First-principles data

## Sr₂RuN₂ [I4/mmm]
DFT-r2SCAN results
average volume per atom: 19.3 Å3/atom

## Cu2GaBS4 [I-4]
PBEsol+D3(BJ) results
average volume per atom: 15.5 Å3/atom

## Ti5Co [P4/mmm]
DFT-HSE06 results
average volume per atom: 16.1 Å3/atom

## TaNbCN [P-6m2]
TPSS results
average volume per atom: 11.2 Å3/atom

## SrBaSSe [R3m]
DFT-PBEsol results
average volume per atom: 30.7 Å3/atom

## 15R-SiC [R3m], ε_biax = -0.8% in the (11-20) plane
DFT-PBEsol results
average volume per atom: 10.2 Å3/atom
lab value: unstrained SiC (P3m1): volume 10.33 Å³/atom (diffraction)

## RhSb [P2₁3]
DFT-HSE06 results
average volume per atom: 18.2 Å3/atom
lab value: RhSb (Pnma): volume 18.23 Å³/atom (diffraction)

## Ti₃Mn₂Fe [P4/mmm], ε_biax = +3% in the (001) plane
DFT-PBEsol results
average volume per atom: 13.2 Å3/atom

## body-centered cubic Ba, ε_biax = +1.5% in the (001) plane
HSEsol results
average volume per atom: 63.6 Å3/atom
lab value: unstrained Ba (Im-3m): volume 63.44 Å³/atom (300 K, diffraction)

## HfNb₂TaC₄ [Pmmm]
DFT-PBEsol results
average volume per atom: 11.3 Å3/atom

## KNa₂P [Pmmn], ε_biax = -0.75% in the (001) plane
DFT-r2SCAN results
average volume per atom: 27.8 Å3/atom

## NaLiSe [P4/nmm]
DFT-PBEsol results
average volume per atom: 19.7 Å3/atom

## Zn₄TaPN₆ [Cm]
DFT-PBEsol results
average volume per atom: 11.4 Å3/atom

## Zr₃ScAg₄ [I4mm]
r2SCAN+SOC results
average volume per atom: 20.0 Å3/atom

## HfIrCu [Cmcm], -1.6% biaxial strain in the (010) plane
vdW-DF3-opt1 results
average volume per atom: 15.6 Å3/atom

## CaMgGa₃ [I-4m2]
BEEF-vdW results
average volume per atom: 21.7 Å3/atom

## BaSb₂O₆ [P4/mmm], ε_biax = +1% in the (001) plane
PET-OMAD-S (machine-learned potential) results
average volume per atom: 14.4 Å3/atom
lab value: unstrained BaSb2O6 (P-31m): volume 15.59 Å³/atom (294 K, diffraction)

## Pb₂SSe [C2/m], ε_biax = -3% in the (001) plane
DFT-r2SCAN results
average volume per atom: 27.0 Å3/atom

## ScNi₄Cu [F-43m], at 6 gigapascals
DFT (LDA) results
average volume per atom: 11.3 Å3/atom

## BaSr₃CaO₅ [Cm]
DFT-r2SCAN results
average volume per atom: 17.3 Å3/atom

## YTaSb [P4/nmm]
DFT-HSE06 results
average volume per atom: 23.0 Å3/atom

## Sc₂AlHg [Fm-3m]
DFT-HSE06 results
average volume per atom: 20.6 Å3/atom

## GeP₂ [Pa-3]
MACE-MPA-0 (machine-learned potential) results
average volume per atom: 18.1 Å3/atom

## Ga3AsBi2 [Cmc21]
DFT-PBEsol results
average volume per atom: 28.4 Å3/atom

## Cu₂HgSnS₃Te [Cm]
DFT-PBEsol results
average volume per atom: 22.8 Å3/atom

## TaRuAs [F-43m]
SCAN+rVV10 results
average volume per atom: 17.1 Å3/atom

## Zn₂Ga₂S₅ [P-3m1]
BEEF-vdW results
average volume per atom: 20.6 Å3/atom

## RbKAuAs [P2₁/m], ε_biax = -2.25% in the (010) plane
DFT-r2SCAN results
average volume per atom: 30.6 Å3/atom

## Hg4SeTe3 [R3m]
DFT-r2SCAN results
average volume per atom: 34.0 Å3/atom

## YNi₃Au₂ [P6/mmm]
DFT (LDA) results
average volume per atom: 15.3 Å3/atom

## YAlGa [P-6m2]
GAM results
remark: doubtful: it relaxed to a cell whose proportions differ from the given one's by over 8%
average volume per atom: 19.8 Å3/atom

## D019 Mn₃Ge
DFT-r2SCAN results
average volume per atom: 14.1 Å3/atom